Calculated properties

With PBEsol, we obtain for Ba$_{2}$CuS$_{3}$ (space group P$\bar{6}$) a total magnetic moment per atom of 0.16 Bohr magnetons per atom. With r2SCAN+rVV10, we obtain for MoSn2S6 (space group C2/m) (+2% uniaxial strain along [100], other dimensions held) a total magnetic moment per atom of 0.17 Bohr magnetons per atom. With LDA, we obtain for CoPd (space group P-6m2) a total magnetic moment per atom of 1.07 Bohr magnetons per atom. In the lab, CoPd (Fm-3m) shows a saturation moment per atom of 1.16 μB (extrapolated to 0 K and infinite field, magnetic induction). Calculations on Pt$_{3}$Fe$_{3}$Co$_{2}$ (space group P$\bar{4}$m2) (lattice parameters set to Mn$_{3}$Fe$_{3}$Co$_{2}$ values) with LDA yield a total magnetic moment per atom of 1.11 Bohr magnetons per atom. With LAK, we obtain for CrNiAs (space group P-62m) (-2.4% biaxial strain in the (0001) plane) a total magnetic moment per atom of 1.05 Bohr magnetons per atom. In the lab, CrNiAs (P-62m) shows a net moment of 0.37 μB/atom (at 4.2 K, from magnetisation, by an Arrott plot, on a polycrystal). With PBEsol, we obtain for WMoCo$_{6}$ (space group P$\bar{6}$m2) (+3.6% shear deformation between [1$\bar{1}$00] and [0001]) a total magnetic moment per atom of 0.19 Bohr magnetons per atom. With PBEsol, we obtain for BaFe$_{2}$P$_{2}$I$_{2}$ (space group Immm) (ferromagnetic (110) planes stacked antiferromagnetically) a total magnetic moment per atom of 0.00 Bohr magnetons per atom. With PBE, we obtain for Y$_{3}$Cr$_{2}$Si$_{3}$ (space group Cmcm) a total magnetic moment per atom of 0.59 Bohr magnetons per atom. Calculations on Tb$_{2}$BiO$_{2}$ (space group I4/mmm) ((100)-plane biaxial strain: -1.5%) with PBE yield a total magnetic moment per atom of 2.37 Bohr magnetons per atom. Calculations on Fe$_{3}$Pt$_{4}$Ni$_{5}$ (space group Amm2) ((010)-plane biaxial strain: +4.5%) with PBEsol yield a total magnetic moment per atom of 1.18 Bohr magnetons per atom. With LDA (VWN), we obtain for LuSmIn$_{2}$ (space group Fm$\bar{3}$m) (remark: not the ground state) a total magnetic moment per atom of 1.50 Bohr magnetons per atom. With PBE, we obtain for HFeSe$_{2}$ (space group Pnnm) ((001)-plane biaxial strain: -2%) a total magnetic moment per atom of 0.22 Bohr magnetons per atom. With r2SCAN, we obtain for Li2CoGeO4 (space group P2/m) a total magnetic moment per atom of 0.38 Bohr magnetons per atom. Calculations on Cs$_{2}$MnNiI$_{6}$ (space group P$\bar{3}$m1) with PBEsol yield a total magnetic moment per atom of 0.30 Bohr magnetons per atom. With r2SCAN, we obtain for VTaSe$_{4}$ (space group P$\bar{6}$m2) ((0001) in-plane biaxial strain of -3%, no out-of-plane cell relaxation) a total magnetic moment per atom of 0.15 Bohr magnetons per atom. With PBE, we obtain for MoReS$_{3}$Se (space group P3m1) ((0001) in-plane biaxial strain of +3.6%, no out-of-plane cell relaxation) a total magnetic moment per atom of 0.07 Bohr magnetons per atom. Calculations on Mn$_{3}$PtNi$_{2}$Sb$_{3}$ (space group P3m1) ((0001)-plane biaxial strain: -3%) with r2SCAN yield a total magnetic moment per atom of 1.35 Bohr magnetons per atom. Calculations on HfCoGe (space group Pnma) with PBE yield a total magnetic moment per atom of 0.00 Bohr magnetons per atom. Calculations on CdMnSe$_{2}$ (space group Cm) (+2.25% uniaxial deformation along [001], cell otherwise fixed) with r2SCAN yield a total magnetic moment per atom of 0.00 Bohr magnetons per atom. Calculations on RuNbO$_{4}$ (space group Cmmm) with PBEsol yield a total magnetic moment per atom of 0.04 Bohr magnetons per atom. With r2SCAN, we obtain for PbFe$_{2}$HfO$_{6}$ (space group R32) a total magnetic moment per atom of 1.00 Bohr magnetons per atom. With PW91, we obtain for Sc$_{2}$MnS$_{4}$Cl$_{2}$ (space group I4/mmm) (+0.75% shear deformation between [110] and [001]) a total magnetic moment per atom of 0.33 Bohr magnetons per atom. With WC, we obtain for CoNiCu4 (space group R-3m) a total magnetic moment per atom of 0.27 Bohr magnetons per atom. Calculations on AlB2-type chromium diboride (space group P6/mmm) (external pressure of 4 GPa) with r2SCAN yield a total magnetic moment per atom of 0.66 Bohr magnetons per atom. Calculations on BaCdMn$_{2}$O$_{6}$ (space group P$\bar{6}$m2) with r2SCAN yield a total magnetic moment per atom of 0.60 Bohr magnetons per atom. Calculations on LiCrGeO$_{4}$ (space group Pnma) with r2SCAN yield a total magnetic moment per atom of 0.43 Bohr magnetons per atom. Calculations on SrInMnO$_{4}$ (space group I4mm) with rSCAN (remark: not the ground state) yield a total magnetic moment per atom of 0.56 Bohr magnetons per atom. Calculations on CrMoC2 (space group P4/mmm) with revPBE yield a total magnetic moment per atom of 0.47 Bohr magnetons per atom. With PBE, we obtain for Co$_{2}$Ni$_{2}$Al$_{3}$ (space group R$\bar{3}$m) ((0001)-plane biaxial strain: +1.2%) a total magnetic moment per atom of 0.38 Bohr magnetons per atom. Calculations on ErAgOS (space group I$\bar{4}$m2) with r2SCAN yield a total magnetic moment per atom of 0.72 Bohr magnetons per atom. With PBE, we obtain for VNbO$_{4}$ (space group Cmmm) a total magnetic moment per atom of 0.32 Bohr magnetons per atom. With HSE06, we obtain for VP$_{2}$O$_{7}$ (space group P2$_{1}$) a total magnetic moment per atom of 0.10 Bohr magnetons per atom.